ScAu2Al (Fm-3m); r2SCAN meta-GGA; electron phonon coupling lambda: 1.37; three lowest branches share of lambda: 77 %; superconducting temperature: 4.9 K; superconducting temperature anisotropic: 5.1 K; superconducting temperature by McMillan's formula: 5.0 K; superconducting temperature by Allen and Dynes formula: 5.5 K; vs experiment: electron–phonon coupling constant = 0.77 (by McMillan's formula, inverted McMillan formula from Tc and the Debye temperature), superconducting temperature = 4.95 K (from the heat capacity, on a polycrystal)
HoCoC2 (No. 38); r2SCAN meta-GGA; electron phonon coupling lambda: 0.27; three lowest branches share of lambda: 21 %; superconducting temperature without 4f moments: 0.00 K; superconducting temperature anisotropic without 4f moments: 0.00 K; Sommerfeld coefficient with phonon enhancement: 4.1 mJ/(K² mol of formula units); states of both spins at Fermi level: 0.34 per eV per atom